First-principles data

Task: estimate the r2SCAN+rVV10 result for rhombohedral PbSSeSn [R-3m, No. 166].
Answer: calculated band-gap energy 0.0 eV

Task: estimate the HSE06 result for trigonal ordered Sn0.25Ge0.75S [P3m1, No. 156].
Answer: calculated band-gap energy 0.7 eV
Experiment gives Sn0.25Ge0.75S (Pnma) a band gap of 1.4 eV (nanostructure, diffuse reflectance).

Q: What does r2SCANh give for orthorhombic ordered In0.25Ga0.25Al0.5N [Amm2, No. 38] (-1% (001) biaxial strain)?
A: The calculated band-gap energy is 2.8 eV.

Q: What does r2SCANh give for cubic AsLi2Rb [Fm-3m, No. 225]?
A: The calculated band-gap energy is 2.4 eV.

Task: estimate the HISS+SOC result for rhombohedral As2Fr4Zn [R-3m, No. 166].
Answer: calculated band-gap energy 0.9 eV

Q: What does HSE06 give for L12 NbRu3 (-1% axial strain in the [001] direction)?
A: The calculated band-gap energy is 0.0 eV.
In experiments on unstrained NbRu3 (phase not stated), the band gap is 0 eV (a metal, no gap).

Task: estimate the r²SCAN result for Ta4Cr3RuN4 [I4mm].
Answer: calculated band-gap energy 0.0 eV

Q: What does PBEsol give for trigonal CaMg2P2 [P-3m1, No. 164]?
A: The calculated band-gap energy is 1.3 eV.

Q: What does vdW-DF3-opt2 give for rhombohedral BNb2 [R-3m, No. 166]?
A: The calculated band-gap energy is 0.0 eV.

Task: estimate the r²SCAN result for tetragonal Cl4Cu2Zn [I-42m, No. 121] (at 16 gigapascals).
Answer: calculated band-gap energy 2.2 eV

Q: What does HSE06 give for tetragonal O10Sr4Ti3 [I4/mmm, No. 139] (-1% (001) biaxial strain)?
A: The calculated band-gap energy is 3.3 eV.
In the lab, O10Sr4Ti3 (I4/mmm) shows a band gap of 3.39 eV (film, 49.3 nm, in the basal plane, ellipsometry and reflectivity).

Q: What does HSE06+D3(BJ) give for trigonal HfS6SnZr [P312, No. 149]?
A: The calculated band-gap energy is 1.0 eV.

Task: estimate the GW (G₀W₀@HSE06) result for orthorhombic ordered Cs0.5Rb0.5Br0.75I0.25 [Cmmm, No. 65].
Answer: calculated band-gap energy 6.5 eV

Task: estimate the HSE03 result for rhombohedral Au2Ba3PtSb3 [R32, No. 155].
Answer: calculated band-gap energy 0.0 eV

Task: estimate the r2SCANh+SOC result for orthorhombic S2TeY2 [Immm, No. 71].
Answer: calculated band-gap energy 2.6 eV

Task: estimate the HSE06 result for tetragonal barium zirconate (BaZrO3) [I4/mcm, No. 140] (-3% (001) biaxial strain).
Answer: calculated band-gap energy 5.0 eV
Experiment gives unstrained BaZrO3 (cubic perovskite, Pm-3m) a band gap of 5.3 eV.

Q: What does DD-r2SCANH give for trigonal CdMg2O3 [P-3m1, No. 164]?
A: The calculated band-gap energy is 4.9 eV.

Task: estimate the r²SCAN result for monoclinic ordered GaSe0.5S0.5 [P2/m, No. 10].
Answer: calculated band-gap energy 1.8 eV

Task: estimate the TASK result for Rh2O3(II)-type gallium oxide.
Answer: calculated band-gap energy 4.3 eV
Measurements on Ga2O3 (β, C2/m) find a band gap of 4.7 eV.

Q: What does r²SCAN give for BaPbTi2O6 [Pmm2]?
A: The calculated band-gap energy is 2.5 eV.

Task: estimate the r2SCAN+D3(BJ) result for monoclinic hafnium trisulfide (HfS3) [P2_1/m, No. 11] (+1.5% axial strain in the [010] direction).
Answer: calculated band-gap energy 1.6 eV
When unstrained HfS3 (ZrSe3 type, P21/m) is measured, the optical gap is 2.8 eV (optical absorption).

Q: What does TASK give for trigonal Br6LiRb2Rh [P-3m1, No. 164] (+3% strain along the [11-20] axis, no transverse cell relaxation)?
A: The calculated band-gap energy is 1.9 eV.

Task: estimate the r²SCAN result for triclinic ordered AuCd0.5Zn1.5Al0.5Ga0.5S4 [P1, No. 1].
Answer: calculated band-gap energy 2.2 eV

Q: What does HSE06 give for rhombohedral zinc hexafluorozirconate (ZnZrF6) [R-3, No. 148] (+0.8% axial strain in the [0001] direction)?
A: The calculated band-gap energy is 8.8 eV.

Task: estimate the HSE06 result for rhombohedral MnSe2Zn [R-3m, No. 166] (remark: not the ground state; doubtful).
Answer: calculated band-gap energy 0.4 eV

Q: What does HSE06 give for β-zirconium molybdate (-0.75% axial strain in the [001] direction)?
A: The calculated band-gap energy is 4.4 eV.

Task: estimate the r2SCAN+SOC result for trigonal cesium hexachlorotitanate (Cs2TiCl6) [P-3m1, No. 164].
Answer: calculated band-gap energy 2.5 eV
Measurements on Cs2TiCl6 (Fm-3m) find an optical gap of 2.54 eV (film, optical absorption onset).

Q: What does r²SCAN give for cubic Li2O6TeTi [Fm-3m, No. 225]?
A: The calculated band-gap energy is 2.5 eV.
When Li2O6TeTi (Pnn2) is measured, the band gap is 3.67 eV.

Task: estimate the r2SCANh result for cubic ordered Ga0.75Al0.25Sb [P-43m, No. 215] (at 2 gigapascals).
Answer: calculated band-gap energy 1.2 eV

Task: estimate the WC result for K2NaPO4 [I-4] (on the lattice of K2NaSbO4).
Answer: calculated band-gap energy 3.4 eV

Q: What does DD-PBE0 give for rhombohedral P2Ru3Ti2 [R3m, No. 160]?
A: The calculated band-gap energy is 0.6 eV.

Task: estimate the PBEsol result for rhombohedral As2Ga5N3 [R3m, No. 160] (at 5 gigapascals).
Answer: calculated band-gap energy 0.0 eV